At the DFT-r2SCAN level, the (211) face of Ba4Pd3 (space group I-43d) shows a r2SCAN-calculated hydrogen adsorption energy ΔE_H of -0.485 eV, a *CO adsorption energy ΔE from r2SCAN of -1.48 eV and a r²SCAN adsorption energy difference ΔE_H − ΔE_CO of 1.00 eV. At the the study of a defect (r2SCAN, against HSE06's band edges) level, the K(Ba) defect in Ba5Ge2N6 (space group C2/c) shows a defect formation energy E_f (E_F at midgap, most favorable chemical potentials) of 1.34 eV. At the r2SCAN+rVV10 level, breithauptite (NiSb) (space group P63/mmc) shows a volume per atom of 17 Å^3/atom. Experimentally, NiSb (P63/mmc) has a volume of 17.22 Å³/atom (diffraction). At the DFT-r2SCAN level, NaLaSb (space group P63/mmc) shows a formation energy per atom of -0.9 eV per atom. At the r2SCAN, of the electrons alone, at long wavelengths level, Hf3SnO8 (space group P2) shows a Δn of 0.069 and a real part of the refractive index of 2.077. At the r2SCAN+rVV10, against HSE06's band edges level, the As(S) defect in 1T-ZrS2 shows a donor depth below E_c of 1.12 eV, an acceptor level above the VBM of 0.68 eV and a min(E_T − E_V, E_C − E_T) for the deepest defect level of 0.68 eV. At the DFT-r2SCAN level, Ca2Zn2As3 (space group C2/m) shows a ρ_calc of 4.76 g/cm3, an energy above the convex hull of competing phases of 8 meV atom⁻¹ and a cohesive energy (E_coh) of 3.18 eV per atom. At the r2SCAN+rVV10 level, TaSe4 (space group P4/mcc) shows a net magnetization of 0.0 Bohr magnetons per atom. According to a hybrid's calculation of manganese's light (HSE06 ΔSCF on r2SCAN+U's structure, scaled to measurement), CdI2-type MgCl2 has a Mn²⁺ emission energy of 1.913 eV. At the DFT-r2SCAN level, the (110) face of zincblende ZnS (space group F-43m) shows an ionisation energy of 6.3 eV. Measurements on the (110) surface of ZnS (F-43m) find an ionisation energy of 7.5 eV ((110) face, photoemission). According to RPBE, the (001) face of Hf2Zr3In3 (space group Immm) has an E_ads(N) from RPBE of -1.62 eV. At the r2SCAN+rVV10 level, the (2-1-16) face of MnZrI6 (space group P-31c) shows a surface energy σ of 0.2 J m⁻². According to the study of doping limits (r2SCAN+rVV10, against HSE06's band edges), Hg2SnSe4 (space group I-4) has an n-type doping limit (E_CBM − E_F) of -0.49 eV and a p-type pinning energy relative to the VBM of 0.38 eV. At the DFT-r2SCAN level, LaSc2Se4 (space group Cmcm) shows a K_0 of 71 GPa. At the DFT-HSE06 level, SrGeTeO6 (space group P312) shows a calculated lowest direct bandgap of 5.32 eV. According to r2SCAN+rVV10, the (210) face of (NH4)2PtCl6 (space group Fm-3m) has a surface energy σ of 0.3 J m⁻². According to DFT-r2SCAN, TaGe32Si31 (space group P-43m) (remark: the magnetic order is undecided) has a max. atomic moment of 0.48 Bohr magnetons, a saturation magnetization of 0.01 T and an energy of the lowest non-ferromagnetic order relative to the ferromagnetic state of -1 meV per magnetic atom. At the DFT-HSE06 level, KAsBr4 (space group C2/c) shows a calculated lowest direct bandgap of 3.55 eV and a calculated band gap including spin-orbit coupling of 3.48 eV. According to DFT-r2SCAN, P as a dilute alloying solute in TaNb4C4 (space group I4/m) has a ΔH_sol(P on C site) of 0.78 eV, an E_sol(P_C) at the solubility limit of 2.42 eV and a ΔV per P-for-C substitution of 9.7 Å3. At the DFT-r2SCAN level, the (100) face of BaLaCuO2(BO3) (space group P4bm) shows a surface energy σ of 1.0 J m⁻². At the BEEF-vdW, on RPBE's structures level, the (110) face of Hf2ReAg (space group Fm-3m) (slab: large) shows an E_ads(H) from BEEF-vdW of -0.82 eV, an OH adsorption energy (BEEF-vdW) of -2.18 eV and a difference in adsorption energies (H minus OH) at the BEEF-vdW level of 1.36 eV. According to DFT-r2SCAN, the neutral V(N) defect in Ti4SiN2 (space group Cmcm) has a vacancy-induced change in total magnetic moment of 0.00 Bohr magnetons. According to r2SCAN+rVV10, the (211) face of cubic perovskite SrSnO3 has a surface energy σ of 1.7 J m⁻². At the DFT-r2SCAN level, half-Heusler LiMgSb (space group F-43m) shows a net magnetization of 0.0 Bohr magnetons per atom. At the DFT-r2SCAN level, Ba8Zn7Rh(CO3)8F16 (space group Pm) shows a ρ_calc of 5.04 g/cm3, an energy above the convex hull of competing phases of 21 meV atom⁻¹ and a cohesive energy (E_coh) of 5.25 eV per atom. At the r2SCAN+rVV10 level, C4N5S3 (space group P-1) shows a K_0 of 15 GPa. At the DFT-r2SCAN level, Al2Si2O7 (space group C2/m) shows a ρ_calc of 3.43 g/cm3, an energy above the convex hull of competing phases of 81 meV atom⁻¹ and a cohesive energy (E_coh) of 6.38 eV per atom. In the lab, Al2Si2O7 (metakaolinite) shows a density of 2.6 g/cm³ (298 K). According to DD-RSH-CAM with spin-orbit coupling, Sr4CaO5 (space group R-3m) has a calculated electronic band gap of 6.4 eV. At the evGW0 level, mullite-type Bi2Ga4O9 shows a calculated electronic band gap of 5.1 eV. In the lab, it shows a band gap of 2.75 eV (powder). At the DFT-r2SCAN level, the (11-1) face of Fe4Ti2O9 (space group Cc) shows a surface energy σ of 1.1 J m⁻². At the DFT (LDA) level, β-Mn-type Mo3Al2C shows a modulus of rigidity of 93 GPa and a modulus of elasticity in tension of 248 GPa. According to DFT-r2SCAN, the (10-10) face of ScMoSi (space group P-62m) has a surface energy σ of 2.1 J m⁻².